Simulation summary

chalcopyrite As2CdGe, +0.75% biaxial strain in the (001) plane; DFT-LDA; V/N: 24 Å3/atom
orthorhombic O4SiSn [Cmmm]; DFT (PBE); V/N: 10 Å3/atom
tetragonal N2OSr4 [I4/mmm]; DFT (PBE); V/N: 22 Å3/atom
orthorhombic Ga3In2Sb5 [Imm2], -2.4% uniaxial strain along [100]; DFT (PBEsol); V/N: 31 Å3/atom
trigonal C6Mo3TaW2 [P3m1]; PET-MAD-S 1.6 (machine-learned potential); V/N: 11 Å3/atom
monoclinic MoP4Ta2V [Pm], -2% uniaxial strain along [010]; PET-OMAD-S (machine-learned potential); V/N: 15 Å3/atom
tetragonal BiNaSe2 [P4/mmm]; DFT (PBE); V/N: 26 Å3/atom
β-quartz GeO2 [P6222]; DFT-LDA; V/N: 16 Å3/atom [expt.: GeO2 (P42/mnm): volume = 9.20 Å³/atom (diffraction)]
rhombohedral AsPSiSn [R3m]; rev-vdW-DF2; V/N: 23 Å3/atom
trigonal La2Lu2O9Y2 [P3m1], -1.2% uniaxial strain along [0001]; r2SCAN meta-GGA; V/N: 14 Å3/atom
trigonal N2SiZn [P3m1], -0.8% uniaxial strain along [1-100]; PET-OMAD-S (machine-learned potential); V/N: 10 Å3/atom
monoclinic CdMnSSe [Cm]; PET-OMat-S (machine-learned potential) (remark: doubtful); V/N: 26 Å3/atom